{"compound": "orthorhombic Ag3 Al4 Cu3 La2", "space_group": "Amm2, no. 38", "system": "uniaxially strained by -1.6% along [010]", "method": "DFT-r2SCAN", "lattice parameter a [Å]": 8.683, "b-axis lattice constant [Å]": 5.331, "c lattice constant [Å]": 9.551, "volumetric mass density [g/cc]": 6.760, "avg. NN distance rNN [Å]": 2.698, "distance from silver to the closest atom in its first coordination shell [Å]": 2.650}
{"compound": "orthorhombic Al1 B4 Gd1", "space_group": "Cmmm, no. 65", "method": "PBE+U", "lattice parameter a [Å]": 7.380, "b-axis lattice constant [Å]": 9.421, "c lattice constant [Å]": 3.600}
{"compound": "hexagonal Be2 Mn1", "space_group": "P63/mmc, no. 194", "system": "(0001)-plane biaxial strain: +0.8%", "method": "DFT-PBEsol", "lattice parameter a [Å]": 4.159, "c lattice constant [Å]": 6.697, "volumetric mass density [g/cc]": 4.831, "avg. NN distance rNN [Å]": 2.158, "distance from manganese to the closest atom in its first coordination shell [Å]": 2.391, "largest Mn–ligand distance in the first coordination shell [Å]": 2.537, "measured": "unstrained Be2 Mn1 (MgZn2 type (C14), P63/mmc): a = 4.23, c = 6.91 Å; unstrained Be2 Mn1 (P63/mmc): density 4.494 g/cm³ (X-ray density)"}
{"compound": "tetragonal O6 Pb2 Sn1 Ti1", "space_group": "P4/mmm, no. 123", "system": "under 4 GPa", "method": "DFT-PBEsol", "lattice parameter a [Å]": 3.981, "c lattice constant [Å]": 7.912, "volumetric mass density [g/cc]": 8.967, "avg. NN distance rNN [Å]": 2.117, "distance from oxygen to the closest atom in its first coordination shell [Å]": 1.905, "largest O–ligand distance in the first coordination shell [Å]": 2.051}
{"compound": "hexagonal Co2 Cr3 O8", "space_group": "P63mc, no. 186", "method": "PBE+U", "lattice parameter a [Å]": 5.854, "c lattice constant [Å]": 9.043}
{"compound": "GeRuSe4", "space_group": "Cmmm", "system": "at 0.5 GPa", "method": "DFT-PBE", "lattice parameter a [Å]": 8.266, "b-axis lattice constant [Å]": 8.272, "c lattice constant [Å]": 3.936, "volumetric mass density [g/cc]": 6.041, "avg. NN distance rNN [Å]": 2.500, "distance from ruthenium to the closest atom in its first coordination shell [Å]": 2.480}
{"compound": "hexagonal Ge3 Ti5", "space_group": "P63/mcm, no. 193", "system": "(11-20)-plane biaxial strain: -2%", "method": "DFT-PBEsol", "lattice parameter a [Å]": 7.416, "c lattice constant [Å]": 5.044, "volumetric mass density [g/cc]": 6.218, "avg. NN distance rNN [Å]": 2.541, "distance from germanium to the closest atom in its first coordination shell [Å]": 2.531, "largest Ge–ligand distance in the first coordination shell [Å]": 3.046, "measured": "unstrained Ge3 Ti5 (P63/mcm): a = 7.537, c = 5.223 Å (diffraction)"}
{"compound": "orthorhombic Mo1 O9 W2", "space_group": "Cmmm, no. 65", "system": "(001)-plane biaxial strain: +3.6%", "method": "DFT-PBEsol", "lattice parameter a [Å]": 7.674, "b-axis lattice constant [Å]": 13.26, "c lattice constant [Å]": 3.787, "volumetric mass density [g/cc]": 5.237, "avg. NN distance rNN [Å]": 1.926, "distance from molybdenum to the closest atom in its first coordination shell [Å]": 1.894}
{"compound": "hexagonal Hf1 Re3 V1 Zr1", "space_group": "P63mc, no. 186", "system": "(0001)-plane biaxial strain: -1.5%", "method": "DFT-PBE", "lattice parameter a [Å]": 5.217, "c lattice constant [Å]": 8.597, "volumetric mass density [g/cc]": 14.41, "avg. NN distance rNN [Å]": 2.745, "distance from zirconium to the closest atom in its first coordination shell [Å]": 3.060, "largest Zr–ligand distance in the first coordination shell [Å]": 3.224}
{"compound": "trigonal Al2 C2 Nb3 Ti1", "space_group": "P-3m1, no. 164", "system": "(0001)-plane biaxial strain: -1%", "method": "DFT-PBE", "lattice parameter a [Å]": 3.064, "c lattice constant [Å]": 28.05, "volumetric mass density [g/cc]": 5.893, "avg. NN distance rNN [Å]": 2.333, "distance from titanium to the closest atom in its first coordination shell [Å]": 2.107, "largest Ti–ligand distance in the first coordination shell [Å]": 2.107}
{"compound": "hexagonal Cd1 Cl1 H1 O1", "space_group": "P63mc, no. 186", "method": "DFT-PBE", "lattice parameter a [Å]": 3.730, "c lattice constant [Å]": 10.69, "volumetric mass density [g/cc]": 4.251, "avg. NN distance rNN [Å]": 1.752, "distance from chlorine to the closest atom in its first coordination shell [Å]": 2.734, "largest Cl–ligand distance in the first coordination shell [Å]": 2.830, "measured": "a = 3.66, c = 10.27 Å (CdI2 type)"}
{"compound": "tetragonal ordered InTe0.5Se0.5", "space_group": "P4/mmm, no. 123", "method": "DFT-r2SCAN", "lattice parameter a [Å]": 3.706, "c lattice constant [Å]": 7.618, "volumetric mass density [g/cc]": 6.921, "avg. NN distance rNN [Å]": 3.198}
{"compound": "AlB2N3", "space_group": "P-3m1", "method": "PBE+D3(BJ)", "lattice parameter a [Å]": 2.703, "c lattice constant [Å]": 20.47, "volumetric mass density [g/cc]": 2.324, "avg. NN distance rNN [Å]": 1.592}
{"compound": "trigonal As2 Ga4 P1 Sb1", "space_group": "P3m1, no. 156", "method": "DFT-PBEsol", "lattice parameter a [Å]": 4.030, "c lattice constant [Å]": 13.31, "volumetric mass density [g/cc]": 5.159, "avg. NN distance rNN [Å]": 2.444}
{"compound": "hexagonal Co3 Ge1 Si2 Ti3", "space_group": "P-6, no. 174", "method": "DFT-PBE", "lattice parameter a [Å]": 6.089, "c lattice constant [Å]": 3.702, "volumetric mass density [g/cc]": 6.276, "avg. NN distance rNN [Å]": 2.420, "distance from titanium to the closest atom in its first coordination shell [Å]": 2.566, "largest Ti–ligand distance in the first coordination shell [Å]": 3.192}
{"compound": "rhombohedral Ge1 Sb1 Sc1 Te4", "space_group": "R3m, no. 160", "system": "(0001)-plane biaxial strain: -1.6%", "method": "rev-vdW-DF2", "lattice parameter a [Å]": 4.119, "c lattice constant [Å]": 42.11, "volumetric mass density [g/cc]": 6.035, "avg. NN distance rNN [Å]": 2.898, "distance from tellurium to the closest atom in its first coordination shell [Å]": 2.817, "largest Te–ligand distance in the first coordination shell [Å]": 3.273}
{"compound": "monoclinic ordered Ta0.2Nb0.8C", "space_group": "C2/m, no. 12", "system": "uniaxially strained by +3% along [010]", "method": "DFT-PBEsol", "lattice parameter a [Å]": 10.33, "b-axis lattice constant [Å]": 3.238, "c lattice constant [Å]": 7.640, "volumetric mass density [g/cc]": 9.114, "avg. NN distance rNN [Å]": 2.210, "distance from carbon to the closest atom in its first coordination shell [Å]": 2.198}
{"compound": "MnS2", "space_group": "Pnnm", "system": "+3% biaxial strain in the (001) plane", "method": "DFT-PBE", "lattice parameter a [Å]": 4.821, "b-axis lattice constant [Å]": 5.730, "c lattice constant [Å]": 3.227, "volumetric mass density [g/cc]": 4.436, "avg. NN distance rNN [Å]": 2.296, "distance from sulfur to the closest atom in its first coordination shell [Å]": 2.296, "measured": "unstrained MnS2 (hauerite, Pa-3): density 3.47 g/cm³ (natural mineral, specific gravity, 2.62% Fe)"}
{"compound": "monoclinic Pt1 Se4 Ta1", "space_group": "P2/m, no. 10", "system": "under 6 GPa", "method": "PBE+D3(BJ)", "lattice parameter a [Å]": 5.425, "b-axis lattice constant [Å]": 3.557, "c lattice constant [Å]": 6.088, "volumetric mass density [g/cc]": 9.781, "avg. NN distance rNN [Å]": 2.538, "Ta-site bond length averaged over the 6 nearest neighbours [Å]": 2.566}
{"compound": "orthorhombic Ge2 Hf1 O8 Si1", "space_group": "Cmmm, no. 65", "method": "DFT-PBEsol", "lattice parameter a [Å]": 6.223, "b-axis lattice constant [Å]": 6.394, "c lattice constant [Å]": 5.880, "volumetric mass density [g/cc]": 6.811, "avg. NN distance rNN [Å]": 1.864, "distance from hafnium to the closest atom in its first coordination shell [Å]": 2.036}
{"compound": "trigonal ordered Sn0.5Ge0.5", "space_group": "P3m1, no. 156", "system": "(0001)-plane biaxial strain: -2%", "method": "DFT-r2SCAN", "lattice parameter a [Å]": 4.230, "c lattice constant [Å]": 14.43, "volumetric mass density [g/cc]": 5.684, "avg. NN distance rNN [Å]": 2.581, "distance from germanium to the closest atom in its first coordination shell [Å]": 2.483, "largest Ge–ligand distance in the first coordination shell [Å]": 2.652}
{"compound": "orthorhombic Pt1 Ru5", "space_group": "Pmmn, no. 59", "system": "(001)-plane biaxial strain: +1.5%", "method": "DFT-r2SCAN", "lattice parameter a [Å]": 2.765, "b-axis lattice constant [Å]": 13.12, "c lattice constant [Å]": 4.665, "volumetric mass density [g/cc]": 13.74, "avg. NN distance rNN [Å]": 2.648, "distance from ruthenium to the closest atom in its first coordination shell [Å]": 2.611}
{"compound": "triclinic Mn1 O4 Rb4", "space_group": "P-1, no. 2", "method": "PBE+U", "lattice parameter a [Å]": 6.783, "b-axis lattice constant [Å]": 7.071, "c lattice constant [Å]": 9.585}
{"compound": "LiCuCl2", "space_group": "P3m1", "method": "DFT-PBE", "lattice parameter a [Å]": 3.877, "c lattice constant [Å]": 6.271, "volumetric mass density [g/cc]": 2.876, "avg. NN distance rNN [Å]": 2.356}
{"compound": "orthorhombic C4 Ni1 Sc3", "space_group": "Immm, no. 71", "method": "DFT-PBEsol", "lattice parameter a [Å]": 3.420, "b-axis lattice constant [Å]": 4.329, "c lattice constant [Å]": 11.77, "volumetric mass density [g/cc]": 4.604, "avg. NN distance rNN [Å]": 1.863, "measured": "a = 3.411, b = 4.391, c = 11.923 Å (single crystal, single-crystal X-ray diffraction, on the paper's own axes)"}
{"compound": "Al2InGa3As6", "space_group": "P31m", "system": "+0.8% biaxial strain in the (0001) plane", "method": "DFT-PBEsol", "lattice parameter a [Å]": 7.054, "c lattice constant [Å]": 6.637, "volumetric mass density [g/cc]": 4.804, "avg. NN distance rNN [Å]": 2.471, "distance from arsenic to the closest atom in its first coordination shell [Å]": 2.444, "largest As–ligand distance in the first coordination shell [Å]": 2.629}
{"compound": "CuHFCl", "space_group": "R3m", "system": "+2% biaxial strain in the (0001) plane", "method": "PBE+D3(BJ)", "lattice parameter a [Å]": 3.930, "volumetric mass density [g/cc]": 2.748, "avg. NN distance rNN [Å]": 1.560, "distance from hydrogen to the closest atom in its first coordination shell [Å]": 0.955, "largest H–ligand distance in the first coordination shell [Å]": 0.955, "out-of-plane strain ε⊥ for the (0001) orientation [%]": -0.878}
{"compound": "beta-Zr", "space_group": "Im-3m", "system": "at 1.5 GPa", "method": "DFT-r2SCAN", "lattice parameter a [Å]": 3.560, "volumetric mass density [g/cc]": 6.715, "avg. NN distance rNN [Å]": 3.083, "distance from zirconium to the closest atom in its first coordination shell [Å]": 3.083, "largest Zr–ligand distance in the first coordination shell [Å]": 3.083, "volume change [%]": -1.635, "measured": "Zr (β, Im-3m): density 6.45 g/cm³ (high-temperature phase, first solid formed on freezing); Zr (β, bcc, Im-3m) at ambient pressure: a = 3.61 Å (above 840 C)"}
{"compound": "Na4Ag2Fe3O6", "space_group": "C2/c", "method": "PBE+U", "lattice parameter a [Å]": 11.98, "b-axis lattice constant [Å]": 12.99, "c lattice constant [Å]": 5.984, "β (conventional cell) [degrees]": 116.2}
{"compound": "monoclinic ordered SnTe1.5S0.5", "space_group": "Cm, no. 8", "system": "(010)-plane biaxial strain: +1.5%", "method": "r2SCAN+D3(BJ)", "lattice parameter a [Å]": 27.18, "b-axis lattice constant [Å]": 3.949, "c lattice constant [Å]": 7.060, "volumetric mass density [g/cc]": 5.897, "avg. NN distance rNN [Å]": 2.797, "distance from tellurium to the closest atom in its first coordination shell [Å]": 2.901}
{"compound": "trigonal As1 Ga6 P5", "space_group": "P3m1, no. 156", "method": "DFT-PBE", "lattice parameter a [Å]": 3.907, "c lattice constant [Å]": 19.33, "volumetric mass density [g/cc]": 4.211, "avg. NN distance rNN [Å]": 2.394}
{"compound": "SnSSe", "space_group": "P2/m", "system": "+3% uniaxial strain along [001]", "method": "PBE+D3(BJ)", "lattice parameter a [Å]": 5.847, "b-axis lattice constant [Å]": 3.737, "c lattice constant [Å]": 6.686, "volumetric mass density [g/cc]": 5.222, "avg. NN distance rNN [Å]": 2.648, "distance from selenium to the closest atom in its first coordination shell [Å]": 2.707}